Simulation summary

chalcopyrite CdGeP2 (space group I-42d), on the r2SCAN structure by HSE06 → calculated energy band gap 1.67 eV [lab value: band gap = 1.8 eV (chalcopyrite, 298 K)]
orthorhombic YFeO₃ by RPBE → maximum phonon frequency at Γ with the non-analytical term correction 543 cm⁻¹
monoclinic barium aluminum selenide (BaAl₄Se₇) (space group Pc) by r²SCAN → a-axis length 7.688 Å, lattice constant b 6.576 Å, lattice parameter c 14.838 Å, β angle 121.02 degrees
monoclinic GeP, geometry: r2SCAN-rVV10 by r²SCAN+rVV10 with independent particles and HSE06's gap, where absorption reaches 1 per μm (remark: by direct transitions alone, 0.52 eV above the indirect gap) → calculated optical bandgap 1.63 eV [lab value: band gap = 0.9 eV]
tetragonal TlS (space group I4/mcm) by BLYP → ΔHf -0.23 eV/atom [lab value: formation enthalpy = -52.72 kJ/mol (298 K)]
rhombohedral CsGeCl₃ by PBEsol → a-axis length 7.504 Å, lattice parameter c 9.207 Å
HfRh (space group Pm-3m) by r²SCAN, corrected for spin-orbit coupling → ΔHf -0.88 eV/atom [lab value: formation enthalpy = -192 kJ/mol, or -0.996 eV per atom (give or take 0.023)]
chalcopyrite ZnSnP2 (space group I-42d) by r²SCANh → calculated energy band gap 1.80 eV [lab value: band gap = 1.66 eV (298 K, direct)]